rVV10 gives Se2Te2VW (space group P-6m2) a lattice constant a of 3.478 Å and a lattice constant c of 13.64 Å. PBE+D3(BJ) predicts that ordered Al0.5Ga0.5Sb (space group P-4m2) has a volume of 28.9 Å³ per atom. PBE predicts that a (1 0 0) slab of InSb (space group Imm2) (8.4 Å thick film) (remark: doubtful) has a density of states within about 0.2 eV of the Fermi level of 0.496 states/eV per atom. r2SCAN predicts that baddeleyite O2Ti has a theoretical band gap of 2.70 eV. As measured, O2Ti (anatase, I41/amd) has a band gap of 3.2 eV. PBE predicts that a neutral Te monovacancy (V_Te) (site 2 of 3) in ordered MoSe0.5Te1.5 (space group P-3m1) (pure-element reservoirs, 36-atom supercell) (remark: doubtful: it includes the strain energy of another functional's geometry) has a defect formation energy of 2.17 eV. PBE predicts that a (0 1 0) slab of Ge2NiPt (space group Pmc2_1) (18.2 Å thick film) has a mean distance to the nearest neighbour of 2.420 Å, a distance between the film's outermost nuclei of 16.74 Å and a shortest distance between two atoms of 2.394 Å. PBEsol+D3(BJ) gives MgSiO3 (space group R3c) (remark: doubtful: it includes the strain energy of another functional's geometry) an energy of formation of -2.84 eV per atom. Experimentally, MgSiO3 (enstatite, Pbca) has a formation enthalpy of -1548.9 kJ/mol (298 K). PBEsol predicts that CCo2 (space group Pnnm) has a density of states within about 0.2 eV of the Fermi level of 0.937 states/eV per atom. LDA predicts that ordered Si2.5Ge0.5C2 (space group Cm) has a density of states within about 0.4 eV of the Fermi level of 0.100 states/eV per atom. r2SCAN predicts that a neutral Ti monovacancy (V_Ti) in Co4NbTi (space group F-43m) (periodic cell with 24 atoms) has a density of states within about 0.4 eV of the Fermi level of 1.328 states/eV per atom. LDA predicts that B1 CaSe has a shear modulus (Hill average) of 38.94 GPa, a Young's modulus (Hill average) of 95.02 GPa, an elastic constant C11 of 130.5 GPa, an elastic constant C12 of 19.56 GPa, an elastic constant C44 of 30.63 GPa and a Poisson's ratio (Hill average) of 0.220. PET-MAD-S 1.6 (machine-learned potential) predicts that AgCuSnSe3 (space group Cm) has a shear modulus (Hill average) of 16.27 GPa and a Young's modulus (Hill average) of 44.28 GPa. r2SCAN gives a (0 0 1) slab of natroxalate (CNaO2) (20.8 Å thick film) (remark: doubtful) a work function of 4.53 eV. LDA gives a (1 1 1) slab of H6Na2Pt (space group Fm-3m) (12.5 Å thick film) an electron affinity of 2.41 eV. PBE predicts that a (11-20) slab of CGeSiSn (space group P3m1) (5.6 Å thick film) has a density of states within about 0.2 eV of the Fermi level of 0.432 states/eV per atom. SevenNet-l3i5 (machine-learned potential) predicts that Zn4SSeTe2 (space group P3m1) (remark: without LO-TO splitting) has a top optical phonon of 287 cm⁻¹. PBE+D3(BJ) gives CSi3 (space group P3m1) a density of states within about 0.2 eV of the Fermi level of 0.216 states/eV per atom and a mean Fermi velocity of 4.915 10⁵ m/s. LDA predicts that ordered Sc0.5In0.5N (space group R-3m) has a hole mass (harmonic mean over directions) of 0.407 m_e. PBEsol predicts that neutral interstitial Mg (Mg_i) in Mg2Se3Te3Zn4 (space group P3m1) (periodic cell with 36 atoms) has a largest shift of a host atom of 2.702 Å. r2SCAN predicts that the (100) surface of PtNiGe (space group Pmmn) (4.2 Å film) has a work function of 4.90 eV. PBE predicts that AgCo (space group P4/mmm) has a net moment of 0.90 μB per atom. PBE gives a neutral Ti monovacancy (V_Ti) in antiferrodistortive O3SrTi (periodic cell with 30 atoms) a mean outward shift of the defect site's first shell of neighbours of 0.074 Å and a largest shift of a host atom of 0.177 Å. SevenNet-l3i5+D3(BJ) (machine-learned potential) predicts that ordered Cs0.75Rb1.25O (space group Cm) has a volume of 32.9 Å³ per atom. LAK gives the (11-20) surface of α-GeTe (space group R3m) (6.3 Å film) a theoretical band gap of 0.78 eV. Measurements on bulk GeTe (R3m) find an optical gap of 0.8 eV (crystalline, approximate absorption edge, probably Burstein-shifted above the true gap). SevenNet-0 (machine-learned potential) gives neutral interstitial N (N_i) in c-BN (32-atom supercell, B-rich conditions) a defect formation energy of 9.03 eV. PET-OMat-S (machine-learned potential) gives HfZrV4H8 (space group I-4) a shear modulus (Hill average) of 61.57 GPa, a Young's modulus (Hill average) of 163.7 GPa, a highest zone-centre vibration of the computed cell of 1428 cm⁻¹, an energy of mixing from HfV2H4 and ZrV2H4 in the I41/a structure of -0.286 meV/atom, a Poisson's ratio (Hill average) of 0.329 and a longitudinal speed of sound in a polycrystal of 5.925 km/s. MACE-MPA-0+D3(BJ) (machine-learned potential) predicts that O6PbSrTiZr (space group Pmm2) has an energy of formation of -2.99 eV per atom. PBE gives the (110) surface of rock-salt YN (space group Fm-3m) (5.2 Å film) a work function of 2.82 eV. PBE predicts that a Zn atom occupying an Al lattice site (Zn_Al) in AlBaHSi (space group P3m1) (+0.5% biaxial strain in the (0001) plane (indexed on the ordered cell), 1 in 9) has a lattice constant a of 4.350 Å, a lattice constant c of 5.171 Å, a mean distance from the doped site to its nearest neighbour of 1.760 Å and a change in volume per atom of -0.286 %. LDA predicts that the (100) surface of Mg3ZnO4 (space group I4/mmm) (10.7 Å film) has a theoretical band gap of 2.46 eV. PBE0+D4 gives a (11-20) slab of CuPt-ordered In0.5Ga0.5Sb (11.2 Å thick film) a theoretical band gap of 1.64 eV. Measurements on bulk In0.5Ga0.5Sb (alloy, F-43m) find a band gap of 0.43 eV. PBEsol predicts that a F atom occupying a N lattice site (F_N) in NTa (space group P-3m1) (-1.5% biaxial strain in the (0001) plane, 1/18 doping) has a substitution energy of 1.39 eV.